Calculated properties

With DFT-PBEsol, we obtain for Y2LuLaO6 [Pm] ([010] axis strained uniaxially by -1%) a volume of 13.8 Å³/atom. With DFT-PBE, we obtain for FeBi2ScO6 [R3] (+3% (0001) biaxial strain) a volume of 14.2 Å³/atom. Calculations on Ga3AlCu4O8 [P-3m1] (+1.2% (0001) biaxial strain) with DFT-PBE yield a volume of 11.3 Å³/atom. Calculations on Al2Ni7Ge2 [P-6m2] (-0.75% (0001) biaxial strain) with MACE-MPA-0 (machine-learned potential) yield a volume of 12.3 Å³/atom. Calculations on VInSr2O6 [Fm-3m] with SevenNet-0 (machine-learned potential) yield a volume of 13.1 Å³/atom. With MACE-MPA-0 (machine-learned potential), we obtain for Zn3Au3Si2 [Pmmm] (at 8 GPa) a volume of 15.1 Å³/atom. With PET-MAD-S 1.6 (machine-learned potential), we obtain for AuAlSb4O12 [P2/m] (-0.8% biaxial strain in the (010) plane) a volume of 12.0 Å³/atom. Calculations on Sr2ZrSnO6 [P4/mmm] with DFT (r2SCAN) yield a volume of 13.9 Å³/atom. With DFT-PBEsol, we obtain for Fe3Ge [Pm-3m] ([110] axis strained uniaxially by -0.5%) a volume of 11.6 Å³/atom. Measurements on unstrained Fe3Ge (P63/mmc) find a volume of 12.21 Å³/atom (diffraction). With DFT-PBE, we obtain for ordered MnSi0.25Ge0.75 [R3] (+3% (11-20) biaxial strain) a volume of 13.6 Å³/atom. Calculations on ZnS [P63mc] (at 12 GPa) with PET-OMat-S (machine-learned potential) yield a volume of 17.7 Å³/atom. Measurements on ZnS (4-layer polytype, P63mc) at ambient pressure find a volume of 19.81 Å³/atom (diffraction). With MACE-MPA-0+D3(BJ) (machine-learned potential), we obtain for Sc2LuAlO6 [P-6m2] a volume of 11.9 Å³/atom. With PBE+D3(BJ), we obtain for MoHfS4 [P-6m2] a volume of 19.2 Å³/atom. With AM05, we obtain for tetragonal perovskite lead titanium oxide ([110] axis strained uniaxially by +2.4%) a volume of 13.0 Å³/atom. Measurements on unstrained PbTiO3 (P4mm) find a volume of 12.63 Å³/atom (diffraction). With PET-OMat-S (machine-learned potential), we obtain for HfSeN2S [I-4m2] a volume of 15.9 Å³/atom. With PBE+D3(BJ), we obtain for AlB2Sb3 [P-6m2] a volume of 21.9 Å³/atom.